NbHf$_6$C$_4$N$_3$ (R3m, #160) was studied in PET-OMAD-S (machine-learned potential), where its bulk modulus equals 247 GPa.
TaTiCSi (R3m, #160) was studied in DFT (LDA), where its average DOS within approximately ±0.2 eV of the Fermi level equals 0.607 states/eV per atom and its ⟨v$_F$⟩ equals 4.264 10⁵ m/s.
In experiments on unstrained Si3N4 (P63/m), the volume is 10.39 Å³/atom (150 K, diffraction). Within PET-OMat-S (machine-learned potential), spinel Si$_3$N$_4$ (+0.5% biaxial strain in the (001) plane) is found to have a mean atomic volume of 8.5 A^3/atom.
NbWSe$_2$Te$_2$ (P3m1, #156) (-0.8% biaxial strain in the (0001) plane) was studied in rev-vdW-DF2, where its a-axis length equals 3.467 angstrom, its length of lattice vector c equals 27.07 angstrom, its density ρ equals 8.131 g cm⁻³, its average nearest-neighbor distance ⟨d$_{NN}$⟩ equals 2.656 angstrom, its shortest Se–X distance (X in the first shell) equals 2.564 angstrom and its distance from selenium to the furthest atom in its first coordination sphere equals 2.611 angstrom.
Within DFT-r2SCAN, a free-standing 2D crystal of GaIn$_3$S$_4$ (-1% biaxial strain in its plane) (remark: doubtful) is found to have a CBM depth below vacuum of 4.21 eV.
Ta2NbC3 (Amm2) (on the lattice of Ta2NbN3) was studied in DFT-PBE, where its average DOS within approximately ±0.2 eV of the Fermi level equals 0.710 states/eV per atom.
zinc-blende GeC (F-43m, #216) was studied in DFT-PBEsol, where its bulk modulus equals 185 GPa.
Within DFT-r2SCAN, AlGa$_5$As$_3$Sb$_3$ (R3, #146) (remark: doubtful: it includes the strain energy of another functional's geometry) is found to have a formation energy of -0.31 eV atom⁻¹.
Within DFT-PBE, NdNaS$_2$ (R-3m, #166) (+0.5% biaxial strain in the (0001) plane) is found to have a strain perpendicular to the (0001) plane of -0.402 %.
Within DFT-PBE, GaSc$_2$Y$_2$N$_5$ (I4/mmm, #139) (remark: doubtful: the gap is so narrow that the bands may be inverted) is found to have a direction-averaged hole mass m$_h$ (harmonic mean) of 0.369 m_0.
SnSi5C6 (P3m1) (+1.5% biaxial strain in the (0001) plane) was studied in DFT-PBE, where its a-axis length equals 3.224 angstrom, its length of lattice vector c equals 15.63 angstrom, its density ρ equals 3.909 g cm⁻³, its average nearest-neighbor distance ⟨d$_{NN}$⟩ equals 1.912 angstrom, its shortest C–X distance (X in the first shell) equals 1.861 angstrom and its distance from carbon to the furthest atom in its first coordination sphere equals 2.074 angstrom.
Within AM05, CoAg (P-6m2, #187) is found to have a total magnetic moment per atom of 0.83 μ_B/atom.
Measurements on NiSb (P63/mmc) find a volume of 17.22 Å³/atom (diffraction). hexagonal NiSb was studied in DFT-PBE, where its mean atomic volume equals 17.6 A^3/atom.
Within DFT-PBEsol, a free-standing 2D crystal of W$_2$SnS$_3$Se$_3$ is found to have an average nearest-neighbor distance ⟨d$_{NN}$⟩ of 2.480 angstrom, a vertical height h between the lowest and highest atoms of 3.205 angstrom, an a-axis length of 5.947 angstrom and a mean bond length between the Sn site and its 6 nearest neighbours of 2.728 angstrom.
Within PBE+D3(BJ), 1T-TiTe$_2$ (P-3m1, #164) (on the lattice of ZrTe2) (remark: without LO-TO splitting) is found to have a highest Γ-point phonon frequency of 246 cm⁻¹.
Within BLYP, Nb$_3$TaC$_2$N$_2$ (Pmm2, #25) (+1.5% biaxial strain in the (001) plane, other dimensions held) is found to have an average DOS within approximately ±0.2 eV of the Fermi level of 0.610 states/eV per atom, a strain energy of 11.29 meV per atom and an avg. in-plane stress (+ = tension) of 9.834 GPa.
Within DFT-PBE, Ta$_2$O$_5$ (Pmmn, #59) (-0.75% biaxial strain in the (100) plane) is found to have an electron effective mass m* of 0.42 m_0.
Within PBE+U, Gd5Pd2Cd (I4/mcm) is found to have a total magnetic moment per atom of 4.80 μ_B/atom.
AlGa$_2$N$_3$ (Cm, #8) (-1.5% uniaxial strain along [100]) was studied in DFT-PBEsol, where its electron effective mass m* equals 0.22 m_0.
Within DFT-PBE, Zr$_2$Sr$_2$OSe$_5$ (Amm2, #38) is found to have a density ρ of 4.664 g cm⁻³, an average nearest-neighbor distance ⟨d$_{NN}$⟩ of 2.600 angstrom, an a-axis length of 6.272 angstrom, a b of 7.202 angstrom, a length of lattice vector c of 12.12 angstrom and a mean bond length between the O site and its 2 nearest neighbours of 1.987 angstrom.
Al$_2$GaAsSb$_2$ (Imm2, #44) (at 6 GPa) was studied in DFT-PBEsol (remark: without LO-TO splitting), where its highest Γ-point phonon frequency equals 389 cm⁻¹.
Experimentally, PtScSb (F-43m) has a = 6.312 Å (powder). half-Heusler PtScSb (F-43m, #216) was studied in DFT-PBEsol, where its density ρ equals 9.577 g cm⁻³, its average nearest-neighbor distance ⟨d$_{NN}$⟩ equals 2.731 angstrom, its a-axis length equals 6.307 angstrom and its mean bond length between the Sc site and its 4 nearest neighbours equals 2.731 angstrom.
TiV$_2$HfO$_8$ (Pm, #6) (at 8 GPa) was studied in DFT-HSE06, where its computed bandgap energy equals 2.52 eV.
Within PET-MAD-S 1.6 (machine-learned potential), zinc-blende FeN (F-43m, #216) (+1.2% biaxial strain in the (001) plane) is found to have a strain energy of 2.808 meV per atom and an avg. in-plane stress (+ = tension) of 3.894 GPa.
HfScH$_4$ (R-3m, #166) was studied in DFT-r2SCAN (remark: doubtful: it includes the strain energy of another functional's geometry), where its formation energy equals -0.67 eV atom⁻¹.
Within CHGNet 0.3.0+D3(BJ) (machine-learned potential), NaLiAg2In4S8 (C2) (+4.5% biaxial strain in the (001) plane) is found to have a strain energy of 4.493 meV per atom and an avg. in-plane stress (+ = tension) of 0.858 GPa.
Zn$_2$HgCdS$_4$ (P3m1, #156) (-1% biaxial strain in the (10-10) plane) was studied in DFT-PBEsol, where its wavenumber of the lowest-lying optical phonon at the Brillouin zone centre (negative if imaginary) equals 27.99 cm⁻¹.
SnSi$_{11}$ (P3m1, #156) (on the lattice of GeSi11) was studied in GFN1-xTB (tight binding), where its average DOS within approximately ±0.4 eV of the Fermi level equals 0.104 states/eV per atom.
Within DFT-PBEsol, Ag$_4$OI$_2$ (I4/mmm, #139) is found to have a formation energy of -0.15 eV atom⁻¹.
LiKS$_2$ (P3m1, #156) was studied in DFT-PBEsol, where its electron effective mass m* equals 0.62 m_0.
Within PET-OMat-S (machine-learned potential), InAl$_2$Sc$_3$N$_6$ (P31m, #157) is found to have a C44 of 70.71 GPa, a Poisson's ratio (Voigt–Reuss–Hill average) of 0.315, a longitudinal acoustic velocity (polycrystalline average) of 7.517 km/s, a S-wave velocity of the polycrystalline material of 3.903 km/s and a Debye characteristic temperature from elastic data of 548.5 K.
Within MACE-MPA-0 (machine-learned potential), La3RuAl2O9 (P4/mmm) is found to have a shear modulus (VRH average) of 83.96 GPa, a VRH-averaged elastic modulus E of 221.5 GPa, a C11 of 335.2 GPa, a C12 of 152.2 GPa, a C13 of 135.2 GPa and a C33 of 323.8 GPa.